Simulation summary

| Crystal | Space group | Case | Method | Remark | Result | expt. |
|---|---|---|---|---|---|---|
| LuInSi$_2$O$_7$ | No. 5 | - | DFT-PBEsol | - | static dielectric constant ε$_0$ 9 | - |
| ScTaP | No. 129 | - | DFT (r2SCAN) | - | ρ 8.212 g/cm^3; mean nearest-neighbour distance 2.686 angstrom; lattice constant a 3.796 angstrom; c lattice constant 7.212 angstrom; mean distance between the tantalum site and the 8 closest atoms 2.674 angstrom | - |
| LiAgIn$_2$SeS$_3$ | No. 1 | - | hybrid DFT (HSE06) | - | max. Γ phonon freq. (computed cell) 339.7 1/cm; formation energy referenced to the I$\bar{4}$ phases of LiAgIn$_2$S$_4$ and LiAgIn$_2$Se$_4$ 2.505 meV/atom | - |
| Ca$_2$MgAsClI$_2$ | No. 6 | - | DFT (r2SCAN) | - | frequency of the lowest Γ-point optical mode (negative values denote imaginary frequencies) 13.40 1/cm; average ε$_∞$ 3.808; static refractive index n(0) averaged over directions 1.951 | - |
| Sn3GeS4 | Pm | - | DD-r²SCANH | - | calculated lowest direct band-gap energy E$_{dir}$ 1.659 eV | Ge0.25Sn0.75S (Pnma): smallest direct gap 1.31 eV (nanostructure, diffuse reflectance) |
| ordered Cs$_{0.25}$K$_{0.25}$Rb$_{0.5}$MgSb | No. 107 | - | DFT-PBEsol | - | frequency of the lowest Γ-point optical mode (negative values denote imaginary frequencies) 56.59 1/cm | - |
| HfTi$_2$SiC$_4$ | No. 156 | (0001) biaxial strain, ε$_∥$ = +1.6%, ε$_⊥$ = 0 | r²SCAN+D3(BJ)-ATM | doubtful | static dielectric constant ε$_0$ 23 | - |
| Ti2ZnSn | P4/mmm | - | r²SCAN+SOC | - | cell volume per atom 17 Å³ per atom | - |
| AlB3N4 | P-43m | +3% uniaxial strain along [111], other dimensions held | CAM-B3LYP | - | calculated band gap 8.3 eV | - |
| Ti$_2$N | No. 164 | sheared by +2.4% between the [11$\bar{2}$0] and [1$\bar{1}$00] axes | DFT (LDA) | - | N(E) within ~0.2 eV of E$_F$ 1.041 states/eV per atom; average Fermi velocity 2.192 10⁵ m/s; elastic strain energy 3.267 meV/atom; τ 3.840 GPa | - |
| ordered Cd$_{0.5}$Hg$_{0.5}$Se$_{0.25}$S$_{0.5}$Te$_{0.25}$ | No. 6 | ε_[010] = +2%, uniaxial | DFT (r2SCAN) | - | lattice constant a 7.049 angstrom; b-axis lattice constant 4.430 angstrom; c lattice constant 7.413 angstrom; ρ 6.432 g/cm^3; mean nearest-neighbour distance 2.615 angstrom; minimum first-shell distance around Te 2.792 angstrom | - |
| Ca$_2$Pt$_2$Sn | No. 71 | - | AM05 | doubtful: it includes the strain energy of another functional's geometry | heat of formation -0.9 eV/atom | - |
| Pb$_2$CdSnTe$_4$ | No. 160 | - | DFT (r2SCAN) | - | hole conductivity effective mass (directional harmonic mean) 0.243 m_e | - |
| WSi | No. 129 | - | DFT (r2SCAN) | - | N(E) within ~0.2 eV of E$_F$ 0.229 states/eV per atom; average Fermi velocity 4.989 10⁵ m/s | - |
| W$_2$VB$_4$ | No. 71 | - | DFT (r2SCAN) | - | N(E) within ~0.2 eV of E$_F$ 0.371 states/eV per atom | - |
| LiIO3 | Pmn21 | - | DFT-PBEsol | - | frequency of the lowest Γ-point optical mode (negative values denote imaginary frequencies) 71.15 1/cm; average ε$_∞$ 3.771; onset of the high-absorption region (α ≥ 10/μm) 3.474 eV; R at 589 nm 14.44 %; n(589 nm) 2.226; extinction coefficient k at 589 nm 0.000 | LiIO3 (P63): electronic permittivity 3.06 (along c, measured optical dielectric tensor); LiIO3 (hexagonal, P63): refractive index 1.883 (at 633 nm) |